{"compound": "Tl3ReO5", "space_group": "R-3", "method": "r2SCAN", "formation energy [eV per atom]": -1.23}
{"compound": "α-BaSn(PO4)2", "method": "PBE", "formation energy [eV per atom]": -2.35}
{"compound": "RbCl3", "space_group": "P6222", "method": "r2SCAN", "formation energy [eV per atom]": -1.10}
{"compound": "Li2ScAl", "space_group": "Fm-3m", "method": "PBE", "formation energy [eV per atom]": -0.16}
{"compound": "Fe3Si", "space_group": "Pm-3m", "measured": "Fe3Si (Fm-3m): formation enthalpy = -81 kJ/mol", "method": "PBE", "formation energy [eV per atom]": -0.26}
{"compound": "K3CuF6", "space_group": "P21/c", "method": "r2SCAN", "formation energy [eV per atom]": -2.57}
{"compound": "Na3Co(BO3)2", "space_group": "P-1", "method": "r2SCAN", "formation energy [eV per atom]": -2.06}
{"compound": "Mn4Al5Cr3O16", "space_group": "Pm", "method": "r2SCAN+U", "formation energy [eV per atom]": -2.73}
{"compound": "LuMgPtIn", "space_group": "F-43m", "method": "r2SCAN", "formation energy [eV per atom]": -0.71}
{"compound": "Cs5Fe2O6", "space_group": "C2/m", "method": "r2SCAN+rVV10", "formation energy [eV per atom]": -1.61}
{"compound": "Cu3BS3", "space_group": "P63", "method": "HSE06", "formation energy [eV per atom]": -0.27}
{"compound": "Rh2VSi", "space_group": "I4/mmm", "method": "r2SCAN", "formation energy [eV per atom]": -0.68}
{"compound": "Gd2(CN2)3", "space_group": "C2/m", "method": "r2SCAN+rVV10", "formation energy [eV per atom]": -0.94}
{"compound": "Ba4Fe3O7", "space_group": "Immm", "method": "r2SCAN+U", "formation energy [eV per atom]": -2.31}
{"compound": "MgGeF6", "space_group": "Pna21", "method": "r2SCAN", "formation energy [eV per atom]": -3.11}
{"compound": "ordered Cs0.75Li0.25Pb", "space_group": "P-4m2", "method": "PBE", "formation energy [eV per atom]": -0.23}